ordered WS₁.₂₅Se₀.₇₅ [Cm, #8], uniaxial strain ∥ [001]: -1% / PBE+D3(BJ) / unit-cell edge length a 25.43 angstrom / length of lattice vector b 3.206 angstrom / c 5.484 angstrom / D_calc 8.615 g/cc / mean NN distance 2.433 angstrom / shortest W nearest-neighbour distance 2.391 angstrom
HfVPtTe6 [P3m1], +1.5% biaxial strain in the (0001) plane / PBE+D3(BJ) / unit-cell edge length a 3.961 angstrom / c 17.54 angstrom / D_calc 8.292 g/cc / mean NN distance 2.767 angstrom / shortest Pt nearest-neighbour distance 2.675 angstrom / distance from platinum to the furthest atom in its first coordination sphere 2.683 angstrom
ordered Sn₀.₄Si₀.₁Ge₀.₅ [Imm2, #44], uniaxial strain ∥ [010]: -1.5% / DFT-r2SCAN / unit-cell edge length a 4.253 angstrom / length of lattice vector b 4.187 angstrom / c 30.36 angstrom / D_calc 5.320 g/cc / mean NN distance 2.560 angstrom / shortest Sn nearest-neighbour distance 2.602 angstrom
ordered Hf₀.₂₅Ti₀.₇₅O₂ [Immm, #71] / DFT-PBE / unit-cell edge length a 6.075 angstrom / length of lattice vector b 6.625 angstrom / c 6.678 angstrom / D_calc 5.561 g/cc / mean NN distance 1.973 angstrom
Hf₂ZrTiO₈ [C222, #21] / DFT-PBEsol / unit-cell edge length a 5.557 angstrom / length of lattice vector b 10.35 angstrom / c 5.566 angstrom / D_calc 6.477 g/cc / mean NN distance 2.003 angstrom / shortest Ti nearest-neighbour distance 1.952 angstrom
Cu₂InGaSe₄ [I4̄, #82] / DFT-PBEsol / unit-cell edge length a 5.675 angstrom / c 11.38 angstrom / D_calc 5.689 g/cc / mean NN distance 2.426 angstrom / shortest In nearest-neighbour distance 2.604 angstrom / distance from indium to the furthest atom in its first coordination sphere 2.604 angstrom
VNbS₄, two-dimensional crystal, +2% uniaxial strain along the shortest lattice vector / DFT-PBE / unit-cell edge length a 3.348 angstrom / length of lattice vector b 5.626 angstrom / mean NN distance 2.413 angstrom / distance between the outermost atomic planes 3.087 angstrom / shortest S nearest-neighbour distance 2.397 angstrom / distance from sulfur to the furthest atom in its first coordination sphere 2.475 angstrom
GdPd₂Al [Pnma, #62] / PBE+U / unit-cell edge length a 7.402 angstrom / length of lattice vector b 7.083 angstrom / c 5.804 angstrom
ordered W₀.₈Mo₀.₂N [P6̄m2, #187], biaxially strained by +0.8% in the (0001) plane / DFT-PBEsol / unit-cell edge length a 2.869 angstrom / c 14.26 angstrom / D_calc 14.72 g/cc / mean NN distance 2.176 angstrom / shortest W nearest-neighbour distance 2.152 angstrom / distance from tungsten to the furthest atom in its first coordination sphere 2.191 angstrom
Fe₂PtPd [Cmmm, #65], under 8 GPa pressure / DFT-PBEsol / unit-cell edge length a 5.299 angstrom / length of lattice vector b 7.366 angstrom / c 2.648 angstrom / D_calc 13.28 g/cc / mean NN distance 2.627 angstrom / shortest Fe nearest-neighbour distance 2.627 angstrom
Ba₂TaRuO₆ [P4/mmm, #123] / DFT-r2SCAN / unit-cell edge length a 4.070 angstrom / c 8.112 angstrom / D_calc 8.066 g/cc / mean NN distance 2.156 angstrom
wurtzite CdS [P63mc], -2.4% biaxial strain in the (11-20) plane / DFT-PBEsol / unit-cell edge length a 4.086 angstrom / c 6.559 angstrom / D_calc 4.932 g/cc / mean NN distance 2.506 angstrom / shortest Cd nearest-neighbour distance 2.506 angstrom / distance from cadmium to the furthest atom in its first coordination sphere 2.515 angstrom [measured: unstrained CdS (greenockite, P63mc): density 4.819 g/cm³; unstrained CdS (hexagonal, P63mc): a = 4.137 Å]
Li₂GeTeO₆ [R3, #146], biaxially strained by -1% in the (0001) plane / DFT-PBE / unit-cell edge length a 5.010 angstrom / c 13.32 angstrom / D_calc 5.334 g/cc / mean NN distance 1.920 angstrom / shortest Li nearest-neighbour distance 1.954 angstrom / distance from lithium to the furthest atom in its first coordination sphere 2.189 angstrom [measured: unstrained Li2GeTeO6 (R3): a = 5.008, c = 14.342 Å (diffraction)]
ordered Ga₀.₅Al₀.₅N [P3m1, #156], uniaxial strain ∥ [0001]: +1% / DFT-PBEsol / unit-cell edge length a 3.140 angstrom / c 15.43 angstrom / D_calc 4.714 g/cc / mean NN distance 1.916 angstrom / shortest N nearest-neighbour distance 1.907 angstrom / distance from nitrogen to the furthest atom in its first coordination sphere 1.971 angstrom
LaFe4P12 [Im-3], -0.8% uniaxial strain along [111] / DFT-PBE / unit-cell edge length a 7.834 angstrom / D_calc 5.070 g/cc / mean NN distance 2.296 angstrom / shortest P nearest-neighbour distance 2.248 angstrom / distance from phosphorus to the furthest atom in its first coordination sphere 2.379 angstrom / mean transverse normal strain 0.164 % [measured: unstrained LaFe4P12 (Im-3): density 5.08 g/cm³ (X-ray density, X-ray diffraction); unstrained LaFe4P12 (filled skutterudite, Im-3): a = 7.832 Å]
Cr₃Mn₃Zn₂C₂ [P4̄m2, #115], biaxially strained by -0.75% in the (110) plane / DFT-PBE / unit-cell edge length a 3.878 angstrom / c 7.664 angstrom / D_calc 6.853 g/cc / mean NN distance 2.085 angstrom / shortest Mn nearest-neighbour distance 1.913 angstrom / distance from manganese to the furthest atom in its first coordination sphere 1.939 angstrom
zinc indium sulfide (ZnIn₂S₄) [Fd3̄m, #227], uniaxial strain ∥ [111]: +0.8% / DFT (LDA) / unit-cell edge length a 10.51 angstrom / D_calc 4.847 g/cc / mean NN distance 2.411 angstrom / shortest S nearest-neighbour distance 2.338 angstrom / distance from sulfur to the furthest atom in its first coordination sphere 2.590 angstrom / mean transverse normal strain -0.213 % [measured: ZnIn2S4 (spinel, Fd-3m): density 4.74 g/cm³ (prepared at 40 kbar and 670 K, quenched); unstrained ZnIn2S4 (Fd-3m): a = 10.622 Å]
HfCo₆Ge₆ [P6/mmm, #191], uniaxial strain ∥ [112̄0]: -1% / DFT-PBEsol / unit-cell edge length a 4.976 angstrom / c 7.701 angstrom / D_calc 9.794 g/cc / mean NN distance 2.424 angstrom / shortest Ge nearest-neighbour distance 2.392 angstrom / distance from germanium to the furthest atom in its first coordination sphere 2.616 angstrom
Nb₇MoN₈ [Pmm2, #25], biaxially strained by +2.4% in the (010) plane / DFT-r2SCAN / unit-cell edge length a 3.030 angstrom / length of lattice vector b 11.03 angstrom / c 5.241 angstrom / D_calc 8.134 g/cc / mean NN distance 2.218 angstrom / shortest N nearest-neighbour distance 2.202 angstrom
Zn2Cd3Sn3O8 [P4mm], at 3 GPa / PBE+D3(BJ) / unit-cell edge length a 3.952 angstrom / c 14.68 angstrom / D_calc 6.899 g/cc / mean NN distance 2.147 angstrom / shortest Sn nearest-neighbour distance 2.189 angstrom / distance from tin to the furthest atom in its first coordination sphere 2.337 angstrom
In3Cu5O4 [Pm], at 8 GPa / DFT-PBEsol / unit-cell edge length a 5.106 angstrom / length of lattice vector b 5.954 angstrom / c 5.487 angstrom / D_calc 7.560 g/cc / mean NN distance 1.952 angstrom / shortest O nearest-neighbour distance 1.824 angstrom
NaLaZr₂O₆ [P4/mmm, #123], under 12 GPa pressure / DFT-PBE / unit-cell edge length a 4.011 angstrom / c 8.228 angstrom / D_calc 5.523 g/cc / mean NN distance 2.178 angstrom
Co2SiGe [P4/mmm], -1% uniaxial strain along [110] / DFT-PBEsol / unit-cell edge length a 3.953 angstrom / c 2.892 angstrom / D_calc 8.029 g/cc / mean NN distance 2.449 angstrom / shortest Co nearest-neighbour distance 2.449 angstrom / distance from cobalt to the furthest atom in its first coordination sphere 2.449 angstrom
HgPSe₃ [C2/m, #12] / PBE+D3(BJ) / unit-cell edge length a 6.606 angstrom / length of lattice vector b 11.35 angstrom / c 7.051 angstrom / D_calc 6.206 g/cc / mean NN distance 2.323 angstrom / interaxial angle β in the conventional cell 108.5 ° [measured: HgPSe3 (monoclinic, C2/c): density 6.2 g/cm³ (calculated from X-ray cell)]